First-principles data

| formula | symmetry | system | functional | remark | result | observed |
|---|---|---|---|---|---|---|
| AsN2F5 | Immm | - | PET-MAD-S 1.6+D3(BJ) (machine-learned potential) | without LO-TO splitting | maximum zone-center phonon frequency (no LO-TO splitting) 2419 1/cm | - |
| rhombohedral PdCoSn$_6$ | #148 | - | LDA | doubtful: it includes the strain energy of another functional's geometry | ΔE$_f$ -0.11 eV atom⁻¹ | - |
| rhombohedral V$_6$C$_3$N | #146 | - | r2SCAN | - | ΔE$_f$ -0.76 eV atom⁻¹ | - |
| monoclinic Mn$_3$Fe$_2$IrSi$_6$ | #12 | - | r2SCAN+rVV10 | - | cell volume per atom 10.8 Å^3/atom | - |
| rhombohedral Cd$_3$MnTe$_4$ | #160 | ↑↓↑↓ spin stacking of (0001) planes | r2SCAN | - | density 5.430 g/cm3; average nearest-neighbor distance ⟨d$_{NN}$⟩ 2.805 angstrom | - |
| C5RuSe5 | C2/c | - | r2SCAN+rVV10 | - | cell volume per atom 25.4 Å^3/atom | - |
| orthorhombic SrYCuS$_2$Se | #63 | - | PBEsol | - | CBM effective mass 0.77 m_0 | - |
| cubic SeF$_6$ | #229 | external pressure of 6 GPa | r2SCAN+D3(BJ) | without LO-TO splitting | maximum zone-center phonon frequency (no LO-TO splitting) 770 1/cm | - |
| monoclinic Mg$_2$AgGaTe$_3$Se | #8 | Cm ordering, 50% unlike pairs | PET-OMat-S (machine-learned potential) | - | E$_{rel}$ (reference: Cm ordering, 67% unlike pairs) 14.05 meV/atom | - |
| rhombohedral LuRhH$_6$ | #166 | - | PET-OMat-S (machine-learned potential) | - | cell volume per atom 7.9 Å^3/atom | - |
| β-MgMoO$_4$ | - | -0.75% (001) biaxial strain | r2SCAN | - | cell volume per atom 13.2 Å^3/atom | unstrained MgMoO4 (C2/m): volume 13.23 Å³/atom (293 K, diffraction) |
| orthorhombic Ga$_5$AlN$_6$ | #25 | - | r2SCAN | - | cell volume per atom 11.3 Å^3/atom | - |